First-principles data

With GGA-PBEsol, we obtain for the (010) surface of TaW2Mo3 (Cmm2) (6.7 Å film) a specific surface energy of 3.26 J/m².
Calculations on the (110) surface of CdO (F-43m) (7.2 Å film) with GGA-PBEsol yield an electron affinity (EA) of 5.17 eV.
With GGA-PBEsol, we obtain for PbGe (F-43m) a volume of 31.9 Å^3/atom.
With GGA-PBEsol, we obtain for a neutral Be antisite on the Si site (BeSi) in Be2NbSi2Y (P-3m1) (24-atom cell, μi = μi(pure element)) (remark: doubtful: it includes the strain energy of another functional's geometry) a formation energy E_f of 1.19 eV.
Calculations on the (0 0 1) face of B1 lead selenide (12.2 Å thick layer) with HSE06@PBE yield an electron affinity (EA) of 3.38 eV. In the lab, PbSe (Fm-3m) shows an electron affinity of 4.2 eV.
Calculations on a sheet of NbSnPtS6 (Cm) (1 layer) with PBE+D3(BJ) yield a density of electronic states g(E) within roughly 0.2 eV on either side of the Fermi level of 0.352 states/eV per atom.
With GGA-PBEsol, we obtain for wurtzite aluminum arsenide a volume of 23.0 Å^3/atom. Measurements on AlAs (F-43m) find a volume of 22.67 Å³/atom (diffraction).
Calculations on MoS3Se3W2 (Cm) with PBE0@PBE yield a calculated band-gap energy of 1.94 eV.
With GGA-PBEsol, we obtain for BrCl5H4K2O2 (P1) (remark: doubtful) a conduction-band effective mass of 2.59 mₑ.
With HSE06@PBE, we obtain for the (11-20) surface of 2H-SiC (P63mc) (6.2 Å film, hydrogen-capped) a calculated minimum vertical band gap of 4.423 eV. In experiments on bulk SiC (cubic, F-43m), the smallest direct gap is 6.0 eV (300 K).
With GGA-PBEsol, we obtain for delafossite CuInO2 (R-3m) (remark: doubtful: it includes the strain energy of another functional's geometry) a formation energy per atom of -1.18 eV atom⁻¹.
With GGA-PBE, we obtain for K2Rb2S4Se (Cmm2) (remark: doubtful) a direction-averaged hole mass mh (harmonic mean) of 4.481 mₑ.
With r²SCAN+rVV10, we obtain for boron nitride (P-6m2) a volume of 8.8 Å^3/atom. In the lab, BN (F-43m) shows a volume of 5.91 Å³/atom (diffraction).
Calculations on the (010) surface of CrSb2 (Pnnm) (6.9 Å film) with GGA-PBEsol (remark: not the ground state) yield a magnetization M of 1.19 μ_B/atom.
Calculations on Na at the Zr position (NaZr) in Co3FeZr2 (R-3m) (doped with 25% sodium) with LAK yield a density of electronic states g(E) within roughly 0.4 eV on either side of the Fermi level of 0.692 states/eV per atom, a spin polarization near the Fermi level of -23.71 %, a net spin magnetization integrated over the cell of 10.95 μ_B and a maximum spin magnetic moment on a single atom of 2.766 μ_B.
Calculations on the (100) surface of MoAs2 (C2/m) (11.9 Å film) with GGA-PBEsol yield a specific surface energy of 1.35 J/m².
Calculations on the (1 0 0) face of Au2Ti (I4/mmm) (6.8 Å thick layer) with GGA-PBEsol yield a mean NN distance of 2.691 Å, a film thickness measured between the outermost atomic centers of 5.005 Å and a shortest interatomic distance d_min of 2.682 Å.
With optB86b-vdW, we obtain for a sheet of AlVSe4 (P2/m) (1 layer) (remark: doubtful) a density of electronic states g(E) within roughly 0.2 eV on either side of the Fermi level of 0.393 states/eV per atom.
With PBE+D3(BJ), we obtain for GeSSe (P3m1) a bulk modulus of 41 GPa.
Calculations on the (0001) face of α-quartz germanium dioxide (5.8 Å thick layer) with HSE06@PBE yield a calculated band-gap energy of 3.57 eV. In experiments on bulk GeO2 (hexagonal, quartz type, P3121), the band gap is 6.6 eV.
Calculations on the (1 0 0) face of D022-Ga3Ti (I4/mmm) (7.5 Å thick layer) with PET-OMat-S (machine-learned potential) yield a specific surface energy of 1.35 J/m².
With HSE, we obtain for Al4GaInN6 (P3m1) a calculated maximum bandgap in the neighbourhood of the Fermi energy of 2.418 eV and a calculated ε(lowest unoccupied) − ε(highest occupied) of 2.418 eV.
Calculations on C2Ge3Si3Sn2 (R3m) with vdW-DF-C09 (remark: doubtful: it includes the strain energy of another functional's geometry) yield a formation energy per atom of 0.50 eV atom⁻¹.
With GGA-PBE, we obtain for BiLi4Mg3 (Im-3m) a D_calc of 3.138 g/cc, a mean NN distance of 2.985 Å, an a-axis lattice constant of 6.895 Å, a mean Bi–neighbor distance (12 nearest neighbors) of 3.139 Å and a mean Mg–neighbor distance (12 nearest neighbors) of 3.139 Å.
Calculations on a (111)-cut slab of Pt3Sc (ca. 9 Å thick) with GGA-PBEsol yield a density of electronic states g(E) within roughly 0.2 eV on either side of the Fermi level of 0.969 states/eV per atom.
Calculations on Cs4BrCl3 (Im-3m) with GGA-PBEsol yield a conduction-band effective mass of 0.32 mₑ.
Calculations on clinopyroxene CaFeO6Si2 with r²SCAN yield a maximum spin magnetic moment on a single atom of 3.662 μ_B.
Calculations on a sheet of Bi2ScIn3Sb2Te12 with GGA-PBE (remark: doubtful) yield an electron affinity (EA) of 5.03 eV.
With GGA-PBEsol, we obtain for MnO4V (Cmmm) a formation energy per atom of -2.04 eV atom⁻¹.
Calculations on the (11-20) face of germanium carbide (R-3m) (4.9 Å thick layer) with CHGNet 0.3.0 (machine-learned potential) yield a specific surface energy of 0.43 J/m².
Calculations on the (10-10) face of 2H-Si0.5Ge0.5 (6.8 Å thick hydrogen-passivated film) with GGA-PBEsol yield an electron affinity (EA) of 3.56 eV.
Calculations on HfZr2CN2 (Immm) with PET-MAD-S 1.6 (machine-learned potential) (remark: without LO-TO splitting) yield a highest Γ-point phonon frequency of 556 cm-1.